First-principles data

We ran r2SCAN on ordered In<sub>0.8</sub>Ga<sub>0.2</sub>Sb [Imm2, No. 44] ((001) biaxial strain, ε = -2.4%) and found that its strain energy is 8.463 meV per atom and its average in-plane stress (tensile positive) is -1.728 GPa.
When Ti<sub>6</sub>SeO<sub>5</sub> [P-62m, No. 189] ((10-10) biaxial strain, ε = +1%) is calculated with PBEsol, the average volume per atom is 10.8 Å³ per atom.
When the lanthanum rhodium arsenide LaRhAs [I4<sub>1</sub>md, No. 109] is calculated with SevenNet-l3i5 (machine-learned potential), the average volume per atom is 22.3 Å³ per atom. Measurements on it find a volume of 21.84 Å³/atom (diffraction).
We ran r²SCAN+rVV10 on B-type Sc<sub>2</sub>O<sub>3</sub> [C2/m, No. 12] (+1.5% [001] uniaxial strain) and found that its average volume per atom is 11.1 Å³ per atom. In experiments on unstrained Sc2O3 (Ia-3), the volume is 11.89 Å³/atom (296 K, diffraction).